First-principles data

r²SCAN+rVV10 run on AgInSnTe4 [I-4, No. 82] finished: V/N = 34.1 A^3/atom
r2SCAN run on Ni5IrZn4 [P4/mmm, No. 123] finished: V/N = 11.8 A^3/atom
r²SCAN+U run on La2Ti3VO10 [C222, No. 21] finished: V/N = 11.9 A^3/atom
r2SCAN run on V2CoRhGe2 [Pm, No. 6] finished: V/N = 14.8 A^3/atom
r²SCAN+U run on Sr6Ca2Co5Fe3O24 [P1, No. 1] finished: V/N = 11.2 A^3/atom
r2SCAN run on Bi2MgAlO6 [P21/c] finished: V/N = 11.4 A^3/atom
r²SCAN+U run on Ba2PmMoO6 [C2/m, No. 12] finished: V/N = 15.5 A^3/atom
r2SCAN run on SrLa2Zn [P4mm, No. 99] finished: V/N = 35.2 A^3/atom
r²SCAN+rVV10 run on C12H21NO2 [P-1, No. 2] finished: V/N = 7.8 A^3/atom
r2SCAN run on Nb5Se8 [C2/m, No. 12] finished: V/N = 21.6 A^3/atom
r²SCAN+rVV10 run on NaAgZrTe3 [P21/m, No. 11] finished: V/N = 28.0 A^3/atom
r2SCAN run on Ba2P6O17 [P21/c, No. 14] finished: V/N = 18.2 A^3/atom
r²SCAN+rVV10 run on bismuth sulfochloride [Pnma, No. 62] finished: V/N = 26.8 A^3/atom [observed: volume 25.33 Å³/atom (diffraction)]
r2SCAN run on Heusler Cu2HfAl [Fm-3m, No. 225] finished: V/N = 14.6 A^3/atom
r2SCAN run on Eu2OsH6 [Fm-3m, No. 225] finished: V/N = 11.7 A^3/atom
r2SCAN run on TiTa6Mo2 [C2/m] finished: V/N = 17.4 A^3/atom
r2SCAN run on Rb4MgU3O12 [Im-3m, No. 229] finished: V/N = 15.7 A^3/atom
r²SCAN+rVV10 run on Li3Y3USe8 [R-3m, No. 166] finished: V/N = 24.6 A^3/atom
r²SCAN+rVV10 run on RbAg2TeBr8 [P-1] finished: V/N = 31.4 A^3/atom
r2SCAN run on ErMgPd [P-62m, No. 189] finished: V/N = 21.0 A^3/atom
r2SCAN run on Mg6Ga5Bi [Cmmm, No. 65] finished: V/N = 19.9 A^3/atom
r2SCAN run on Sc4CoPt2 [R-3m, No. 166] finished: V/N = 18.9 A^3/atom
r²SCAN+rVV10 run on K4Au2SbP [Amm2] finished: V/N = 30.3 A^3/atom
r2SCAN run on Y5PtCu4 [P4/mmm] finished: V/N = 20.9 A^3/atom
r²SCAN+rVV10 run on Na3CeNp2Te6 [C2/m] finished: V/N = 33.0 A^3/atom
r²SCAN+rVV10 run on Na3Ca2NpSe6 [C2/m, No. 12] finished: V/N = 25.5 A^3/atom
r2SCAN run on SnPO4 [C2/m, No. 12] finished: V/N = 13.4 A^3/atom
r2SCAN run on Sr5Al [P4/mmm, No. 123] finished: V/N = 47.1 A^3/atom
r2SCAN run on Sc4Ni2RhCu [R-3m] finished: V/N = 16.2 A^3/atom
r2SCAN run on Y2Fe3Si5 [Ibam, No. 72] finished: V/N = 15.0 A^3/atom
r²SCAN+rVV10 run on Sr2TbPaS6 [P21/c, No. 14] finished: V/N = 25.9 A^3/atom
r2SCAN run on FrKN4 [I41/amd, No. 141] finished: V/N = 23.4 A^3/atom